When NbRh (P2/m) (P = 9 GPa) is calculated with HSE06, the theoretical bandgap is 0.0 eV. Measurements on NbRh (L1_0, P4/mmm) at ambient pressure find a band gap of 0 eV (a metal, no gap). When silver thiophosphate (Ag3PS4) (Pmn21) is calculated with GW (G₀W₀@r²SCAN), the theoretical bandgap is 2.2 eV. In experiments on it, the band gap is 2.43 eV (powder, diffuse reflectance). We ran HSE12s on Lu3ScZn2In2 (I4mm) and found that its theoretical bandgap is 0.0 eV. When K3LuNb2O8 (P-3m1) is calculated with B3LYP+SOC, the theoretical bandgap is 6.3 eV. We ran HSE06 on CaZrPt2Sn (I-4m2) and found that its theoretical bandgap is 0.0 eV. When PtNiGeSi (Pmn21) is calculated with OFR2, the theoretical bandgap is 0.0 eV. When ZrIrZnIn (F-43m) is calculated with PBEsol, the theoretical bandgap is 0.0 eV. When Sr2PtCo3 (R-3m) is calculated with SCAN+rVV10, the theoretical bandgap is 0.0 eV. We ran vdW-DF3-opt2 on Cu2MgSnS4 (I-4) and found that its theoretical bandgap is 0.2 eV. In the lab, Cu2MgSnS4 (I-4) shows a band gap of 1.55 eV (film, optical absorption). When scandium tantalate (ScTaO4) (C2/c) (same cell size and shape as YTaO4) is calculated with r2SCAN, the theoretical bandgap is 4.0 eV. We ran PBEsol on LaYTl2S4 (P2/m) (+1.6% biaxial strain parallel to (001)) and found that its theoretical bandgap is 1.5 eV. We ran HSE06 on Y2InP (C2/m) and found that its theoretical bandgap is 0.0 eV.